First-principles data

ZnSe, under biaxial strain of -2.4% in the (001) plane, other dimensions fixed / GW (G0W0@PBE) / calculated band gap: 2.6 eV [experimental value: unstrained ZnSe (F-43m): band gap 2.8 eV (bulk)]
beta-Sn in I41/amd, (001) plane strained biaxially by -1.6% / r²SCAN / calculated band gap: 0.0 eV [experimental value: unstrained Sn (I41/amd): band gap 0 eV (a metal, no gap)]
TiRhAl2 in P4/mmm / PW91 / calculated band gap: 0.0 eV
CaS in Fm-3m, lattice fixed to that of SrS / GW (G0W0@LDA) / calculated band gap: 4.5 eV [experimental value: unstrained CaS (Fm-3m): band gap 4.4 eV (indirect)]
LiHgP in F-43m / TPSS / calculated band gap: 0.0 eV
ZnO / RPBE / calculated band gap: 1.1 eV [experimental value: band gap 3.37 eV (wurtzite)]
HfPdSi in F-43m / GW (G0W0@PBEsol) / calculated band gap: 1.0 eV
AlH3 in R-3c, at p = 20 GPa / PBE0 / calculated band gap: 4.9 eV [experimental value: AlH3 (R-3c) at ambient pressure: optical gap 3.72 eV (powder, UV-vis diffuse reflectance absorption edge)]